TASK gives SnSi3O8 in Pmmm (with the lattice vectors of GeSi3O8) a calculated band gap of 6.37 eV.
HSEsol predicts that Al3B2P3As2 in R3m has a calculated band gap of 0.97 eV.
HSE06 predicts that RhCsFrF5 in Pmmm has a volume of 23.1 Å³ per atom.
SevenNet-l3i5 (machine-learned potential) predicts that RbTlPdF3Br in Pm has a volume of 24.4 Å³ per atom.
B3PW91 predicts that HgCdSe2 in Cm has a calculated band gap of 0.91 eV.
SevenNet-l3i5 (machine-learned potential) gives PdCaF6 in Fm-3m a volume of 18.3 Å³ per atom. Experiment gives PdCaF6 (R-3) a volume of 14.18 Å³/atom (diffraction).
r2SCAN gives HgCdTe2 in Pmn21 a density of 6.669 g/cm³, a mean distance to the nearest neighbour of 2.840 Å, a lattice constant a of 4.648 Å, a lattice constant b of 9.285 Å, a lattice constant c of 6.557 Å and a mean distance from the Te site to its 4 nearest neighbours of 2.843 Å.
PBEsol gives ZnPd4La in Cmmm (biaxially strained by -1.5% in the (100) plane) a density of states within about 0.2 eV of the Fermi level of 0.376 states/eV per atom, an energy relative to the unstrained cell of 5.625 meV/atom and a mean in-plane stress, positive in tension of -3.463 GPa.
r2SCAN gives Hg6SSe4Te in P3m1 a volume of 29.9 Å³ per atom.
PET-OMat-S (machine-learned potential) predicts that RhIr2Fe in I-4m2 (at p = 4 GPa) has a lowest optical phonon at the zone centre (negative if imaginary) of 140.6 cm⁻¹.
HSE06 gives WNi2 in Immm (remark: without LO-TO splitting) a top optical phonon of 273 cm⁻¹.
r²SCAN+SOC gives germanium dioxide in Ima2 (+2% uniaxial deformation along [100], cell otherwise fixed) an energy relative to the unstrained cell of 2.721 meV/atom and a uniaxial stress, positive in tension of 2.294 GPa.